Simulation summary

Calculations on a two-dimensional structure of cadmium chloride (R-3m, #166) (thickness of 4 layers) with HSE06@PBE yield a conduction band minimum below the vacuum level of 4.02 eV.
Calculations on the (11-20) 2H-silicon carbide surface (P63mc, #186) (6.2 Å film with H-terminated surfaces) with DFT-PBE yield a valence band maximum below the vacuum level of 5.28 eV.
Calculations on the (010) PtNiGe2 surface (Pmn21, #31) (11.2-Å-thick slab) with DFT-PBE yield a mean distance to the closest neighbouring atom of 2.448 Å, a film thickness measured between the outermost atomic centers of 10.33 Å and a minimum nearest-neighbour distance of 2.437 Å.
Measurements on TlGaTe2 (I4/mcm) find a band gap of 0.84 eV (thermal gap from electrical transport). Calculations on thallium gallium telluride (I4/mcm, #140) with DFT (LDA) yield a calculated energy band gap of 0.44 eV.
Measurements on bulk CuGaSSe (I-42d) find an optical gap of 1.92 eV (absorption). With DFT (LDA), we obtain for the (010) CuGaSSe surface (Cc, #9) (3.8-Å-thick slab) a calculated energy band gap of 1.95 eV.
With PBE+D3(BJ), we obtain for TiSnS2Se2 (Pm) a cell parameter a of 5.855 Å, a b-axis length of 3.543 Å, a c-axis lattice parameter of 6.439 Å, a D_calc of 4.831 g cm⁻³, a mean distance to the closest neighbouring atom of 2.508 Å and a conventional-cell β of 90.30 degrees.
Calculations on the (010) LiSbSe2 surface (P21/m, #11) (14.4-Å-thick slab) with revPBE+D3(BJ) yield a valence band maximum below the vacuum level of 4.80 eV.
With DFT-r2SCAN, we obtain for Pb3Se2Te (C2/c) a calculated energy band gap of 0.78 eV.
Calculations on Sn incorporated on the Ga sublattice (SnGa) (site 4 of 5) in Ga5AlAsSb5 (Cm, #8) (6.67% Sn substitution) with DFT-PBE yield a cell parameter a of 16.13 Å, a b-axis length of 4.391 Å, a c-axis lattice parameter of 10.39 Å, a ⟨d⟩ from the doped site to its 4 NNs of 2.815 Å and a relative variation of the volume per atom of 1.843 %.
Calculations on TaTi3Si4 (Pmmm) with revPBE yield a mean density of states in a window of roughly ±0.4 eV centred on EF of 0.603 states/eV per atom.
With rigid-ion Morse (force field), we obtain for Ba6SiGeO10 (I-42m) a Hill shear modulus of 35.45 GPa, a Hill-averaged Young's modulus of 89.16 GPa, a Γ-point frequency of the computational cell's topmost phonon branch of 892.5 cm^-1, a mixing energy relative to Ba3GeO5 and Ba3SiO5 in the I4/mcm structure of 2.151 meV/atom, a Poisson's ratio νH in the Hill approximation of 0.258 and a longitudinal sound speed in the polycrystalline material of 4.335 km/s.
With DFT-PBE, we obtain for N incorporated on the O sublattice (NO) (site 3 of 5) in HfWO5 (Pm, #6) ((100) biaxial strain ε∥ = +2% (ordered-cell indexing), 10% N) (remark: doubtful) a mean density of states in a window of roughly ±0.4 eV centred on EF of 0.343 states/eV per atom.